Computed values

Within MS2, CdZn₂Se₂Te (No. 156) is found to have a volume of 26.2 Å³/atom. Within HSE12+SOC, Ca2IrGaN (P4/mmm) is found to have a volume of 19.0 Å³/atom. Ni2Cu2Sn (I4mm) was studied in LDA, where its volume equals 12.5 Å³/atom. Cs₂ZrBr₅I (No. 107) ((100) plane strained biaxially by -1.6%) was studied in SevenNet-l3i5 (machine-learned potential), where its volume equals 40.2 Å³/atom. Hf2ZnN (R-3m) (-2.4% biaxial strain in the (0001) plane) was studied in PET-OMat-S (machine-learned potential), where its volume equals 15.2 Å³/atom. Within r2SCAN+D4, La3Ag (P4/mmm) is found to have a volume of 31.4 Å³/atom. Within PBEsol, ordered Mg₀.₂₅Hg₀.₇₅Se (No. 121) is found to have a volume of 28.1 Å³/atom. In the lab, BaGeP2O8 (C2/m) shows a volume of 12.95 Å³/atom (293 K, diffraction). Within r²SCAN, yavapaiite-type BaGeP₂O₈ is found to have a volume of 13.0 Å³/atom. Nb10CoRh (C2/m) (+3% biaxial strain in the (100) plane) was studied in r²SCAN, where its volume equals 17.4 Å³/atom. Within r²SCAN, RhZn₂Al₆ (No. 189) is found to have a volume of 15.2 Å³/atom. Experiment gives Cs3As (P63cm) a volume of 46.77 Å³/atom (293 K, diffraction). tricesium arsenide (Cs₃As) (No. 225) was studied in PBEsol, where its volume equals 41.0 Å³/atom. MgCuF₄ (No. 14) was studied in SevenNet-l3i5 (machine-learned potential), where its volume equals 11.6 Å³/atom. SrTe₂ (No. 140) was studied in r2SCAN-L, where its volume equals 35.0 Å³/atom. When unstrained CuSbS2 (Pnma) is measured, the volume is 20.70 Å³/atom (diffraction). Within r²SCAN, chalcostibite copper antimony disulphide ((001) plane strained biaxially by -2.4%) is found to have a volume of 20.4 Å³/atom. Within HSE06, Sr2ScO4 (I4/mmm) is found to have a volume of 15.0 Å³/atom. Within r²SCAN, Ca₃PBr₃ (No. 221) is found to have a volume of 28.9 Å³/atom. Within r²SCAN, Ga₃Al₂N₄P (No. 160) ((10-10) plane strained biaxially by +1%) is found to have a volume of 12.7 Å³/atom. Within PET-OMAD-S (machine-learned potential), InGa₂P₂Sb (No. 8) is found to have a volume of 24.3 Å³/atom. MgPb₂SnTe₂S₂ (No. 10) was studied in TM, where its volume equals 27.5 Å³/atom. Within HSE06, MgInNO (No. 26) is found to have a volume of 13.9 Å³/atom. scandium orthotantalate (ScTaO₄) (No. 65) was studied in r²SCAN, where its volume equals 11.9 Å³/atom. Within PBEsol, Y₄AsS₃ (No. 139) is found to have a volume of 21.2 Å³/atom. Ru3P2 (P-3m1) was studied in MS0, where its volume equals 13.6 Å³/atom. Rb₂TaSBr₅ (No. 107) was studied in r²SCAN, where its volume equals 32.8 Å³/atom. Within PET-OMAD-S (machine-learned potential), MgIr₂Ga (No. 123) ((100) plane strained biaxially by -0.75%) is found to have a volume of 13.8 Å³/atom. thorium nitride bromide (ThNBr) (No. 129) ((001) plane strained biaxially by -0.5%) was studied in PET-OMat-S (machine-learned potential) (remark: doubtful: it relaxed to a cell whose proportions differ from the given one's by over 8%), where its volume equals 24.4 Å³/atom. Within PBEsol, ZrTa₅Pt₂ (No. 115) is found to have a volume of 17.3 Å³/atom. As measured, unstrained CuInS2 (I-42d) has a volume of 21.22 Å³/atom (diffraction). Within r²SCAN, CuAu-ordered CuInS2 (P-4m2) (+1% biaxial strain in the (100) plane) is found to have a volume of 21.5 Å³/atom. Within PBEsol, In₂GaP₃ (No. 146) is found to have a volume of 23.5 Å³/atom. When ScPO4 (I41/amd) is measured, the volume is 10.43 Å³/atom (diffraction). zircon-type ScPO4 (I41/amd) was studied in PBEsol, where its volume equals 10.4 Å³/atom. AlBNP (No. 25) ([001] axis strained uniaxially by +1.2%) was studied in r²SCAN, where its volume equals 11.2 Å³/atom. ordered Zn₀.₂₅Cd₀.₇₅S (No. 221) was studied in HSE06, where its volume equals 19.4 Å³/atom.